At the DFT-PBEsol level, Sn7STe6 (R-3m) shows a polycrystalline shear modulus in the Voigt-Reuss-Hill approximation of 29.38 GPa, an E_VRH of 73.33 GPa, a c11 of 86.16 GPa, a c12 of 23.14 GPa, a c13 of 37.33 GPa and a c33 of 68.68 GPa.

According to DFT-HSE06, CSScY (P-6m2, hexagonal) has a polycrystalline shear modulus in the Voigt-Reuss-Hill approximation of 84.19 GPa, an E_VRH of 205.4 GPa, a c11 of 233.3 GPa, a c12 of 73.03 GPa, a c13 of 55.75 GPa and a c33 of 264.2 GPa.

According to PET-OMAD-S (machine-learned potential), Hg3MgTe5Zn (R3m, rhombohedral) has a polycrystalline shear modulus in the Voigt-Reuss-Hill approximation of 12.34 GPa, an E_VRH of 33.66 GPa, a c11 of 62.46 GPa, a c12 of 34.21 GPa, a c13 of 27.13 GPa and a c33 of 67.90 GPa.

At the PET-OMat-S (machine-learned potential) level, WVGe2Si2 (Amm2) shows a polycrystalline shear modulus in the Voigt-Reuss-Hill approximation of 124.8 GPa, an E_VRH of 299.6 GPa, an isotropic Poisson ratio (VRH) of 0.200, a polycrystalline P-wave velocity of 6.269 km/s, a shear sound speed (polycrystalline) of 3.838 km/s and a Θ_D (elastic) of 520.4 K.

At the rVV10 level, MgO8Pt3 (R-3m, rhombohedral) shows a polycrystalline shear modulus in the Voigt-Reuss-Hill approximation of 35.33 GPa, an E_VRH of 91.69 GPa, a c11 of 262.7 GPa, a c12 of 78.22 GPa, a c13 of 32.84 GPa and a c33 of 58.08 GPa.

At the SevenNet-0 (machine-learned potential) level, CaCdHN (P63mc, hexagonal) shows a polycrystalline shear modulus in the Voigt-Reuss-Hill approximation of 23.03 GPa, an E_VRH of 60.27 GPa, a c11 of 119.7 GPa, a c12 of 38.34 GPa, a c13 of 31.84 GPa and a c33 of 59.17 GPa.

At the PET-OMAD-S (machine-learned potential) level, La2VAsO8 (I-4m2) shows a polycrystalline shear modulus in the Voigt-Reuss-Hill approximation of 30.28 GPa, an E_VRH of 75.25 GPa, a Γ-point frequency of the computational cell's topmost phonon branch of 843.9 cm⁻¹, an excess enthalpy over a mechanical mixture of I41/amd LaVO4 and I41/amd LaAsO4 of -2.427 meV/atom, an isotropic Poisson ratio (VRH) of 0.243 and a polycrystalline P-wave velocity of 4.319 km/s.

At the PET-OMAD-S (machine-learned potential) level, As3BiIn4 (P-43m, cubic) shows a polycrystalline shear modulus in the Voigt-Reuss-Hill approximation of 19.79 GPa, an E_VRH of 51.96 GPa, a c11 of 63.54 GPa, a c12 of 37.52 GPa, a c44 of 26.22 GPa and an isotropic Poisson ratio (VRH) of 0.312.

At the DFT-PBEsol level, AsB4PSb2 (Pmm2, orthorhombic) shows a polycrystalline shear modulus in the Voigt-Reuss-Hill approximation of 106.6 GPa, an E_VRH of 249.3 GPa, an isotropic Poisson ratio (VRH) of 0.170, an empirically predicted hardness H_V of 16.09 GPa and a polycrystalline P-wave velocity of 7.031 km/s.

According to PET-OMat-S (machine-learned potential), MnOZr3 (Pm-3m, cubic) has a polycrystalline shear modulus in the Voigt-Reuss-Hill approximation of 51.82 GPa, an E_VRH of 136.6 GPa, a c11 of 194.3 GPa, a c12 of 90.88 GPa, a c44 of 51.87 GPa and an isotropic Poisson ratio (VRH) of 0.318.

At the MACE-MPA-0 (machine-learned potential) level, BaNi3Cu2 (P6/mmm) shows a polycrystalline shear modulus in the Voigt-Reuss-Hill approximation of 37.25 GPa, an E_VRH of 97.60 GPa, a c11 of 123.3 GPa, a c12 of 67.24 GPa, a c13 of 58.10 GPa and a c33 of 159.6 GPa.

At the DFT-PBEsol level, CuNb2O6 (P-1) (remark: not the ground state) shows a polycrystalline shear modulus in the Voigt-Reuss-Hill approximation of 50.05 GPa, an E_VRH of 129.7 GPa, a maximum spin magnetic moment on a single atom of 0.604 Bohr magnetons, an isotropic Poisson ratio (VRH) of 0.295, a polycrystalline P-wave velocity of 5.781 km/s and a shear sound speed (polycrystalline) of 3.115 km/s.

At the PET-MAD-S 1.6 (machine-learned potential) level, HfInMgPd (F-43m, cubic) shows a polycrystalline shear modulus in the Voigt-Reuss-Hill approximation of 27.72 GPa, an E_VRH of 76.33 GPa, a c11 of 117.9 GPa, a c12 of 96.07 GPa, a c44 of 50.76 GPa and an isotropic Poisson ratio (VRH) of 0.377.

According to PET-OMat-S (machine-learned potential), Ag2S4SiSr (I222, orthorhombic) has a polycrystalline shear modulus in the Voigt-Reuss-Hill approximation of 16.34 GPa, an E_VRH of 43.51 GPa, an isotropic Poisson ratio (VRH) of 0.331, a polycrystalline P-wave velocity of 3.905 km/s, a shear sound speed (polycrystalline) of 1.961 km/s and a Θ_D (elastic) of 232.1 K.

At the PET-OMAD-S (machine-learned potential) level, Al2AsSb (P3m1, trigonal) shows a polycrystalline shear modulus in the Voigt-Reuss-Hill approximation of 29.39 GPa, an E_VRH of 75.25 GPa, a c11 of 97.01 GPa, a c12 of 40.05 GPa, a c13 of 31.17 GPa and a c33 of 115.1 GPa.

According to PET-OMat-S (machine-learned potential), Mo2RuNi (P4/mmm) has a polycrystalline shear modulus in the Voigt-Reuss-Hill approximation of 110.3 GPa, an E_VRH of 289.7 GPa, a c11 of 326.9 GPa, a c12 of 241.1 GPa, a c13 of 203.6 GPa and a c33 of 376.9 GPa.

At the DFT-PBEsol level, Cd3Mn2SeTe4 (I-4m2) (remark: not the ground state) shows a polycrystalline shear modulus in the Voigt-Reuss-Hill approximation of 12.97 GPa, an E_VRH of 35.45 GPa, a c11 of 67.95 GPa, a c12 of 31.16 GPa, a c13 of 38.85 GPa and a c33 of 49.33 GPa.

According to PET-OMat-S (machine-learned potential), NbFe4 (I4/mmm) has a polycrystalline shear modulus in the Voigt-Reuss-Hill approximation of 59.49 GPa, an E_VRH of 160.1 GPa, a c11 of 220.5 GPa, a c12 of 137.9 GPa, a c13 of 149.8 GPa and a c33 of 247.1 GPa.

At the DFT-PBEsol level, HfO3Zn (R-3, rhombohedral) shows a polycrystalline shear modulus in the Voigt-Reuss-Hill approximation of 39.84 GPa, an E_VRH of 110.8 GPa, a c11 of 298.6 GPa, a c12 of 167.6 GPa and a c13 of 101.2 GPa.

According to PET-MAD-S 1.6 (machine-learned potential), AgCa8Pd3 (P422, tetragonal) has a polycrystalline shear modulus in the Voigt-Reuss-Hill approximation of 15.15 GPa, an E_VRH of 39.75 GPa, a c11 of 65.35 GPa, a c12 of 25.27 GPa, a c13 of 24.13 GPa and a c33 of 44.47 GPa.

At the PET-OMAD-S (machine-learned potential) level, Al3As2In2P3 (R3m, rhombohedral) shows a polycrystalline shear modulus in the Voigt-Reuss-Hill approximation of 33.21 GPa, an E_VRH of 85.86 GPa, a c11 of 119.2 GPa, a c12 of 47.23 GPa, a c13 of 38.43 GPa and a c33 of 135.1 GPa.

According to PET-OMat-S (machine-learned potential), Mg4NiRh3 (R-3m, rhombohedral) has a polycrystalline shear modulus in the Voigt-Reuss-Hill approximation of 54.48 GPa, an E_VRH of 139.8 GPa, a c11 of 192.2 GPa, a c12 of 71.39 GPa, a c13 of 58.57 GPa and a c33 of 207.5 GPa.

At the DFT-r2SCAN level, zinc-blende boron nitride shows a polycrystalline shear modulus in the Voigt-Reuss-Hill approximation of 402.1 GPa, an E_VRH of 898.6 GPa, a c11 of 820.3 GPa, a c12 of 177.1 GPa, a c44 of 466.8 GPa and an isotropic Poisson ratio (VRH) of 0.117. In the lab, it shows a shear modulus of 410 GPa (zincblende, ceramic, resonance ultrasound spectroscopy with micromechanics correction), a Young's modulus of 850 GPa (cubic, ceramic, 298 K), a C11 of 820 GPa (cubic (c-BN)), a C12 of 190 GPa (cubic (c-BN)), a C44 of 480 GPa and a Poisson's ratio of 0.15 (cubic).

According to SevenNet-l3i5 (machine-learned potential), C4HfSiV2 (P3m1, trigonal) (remark: doubtful: it relaxed to a cell whose proportions differ from the given one's by over 8%) has a polycrystalline shear modulus in the Voigt-Reuss-Hill approximation of 43.82 GPa, an E_VRH of 122.0 GPa, a c11 of 247.4 GPa, a c12 of 171.3 GPa, a c13 of 148.6 GPa and a c33 of 258.0 GPa.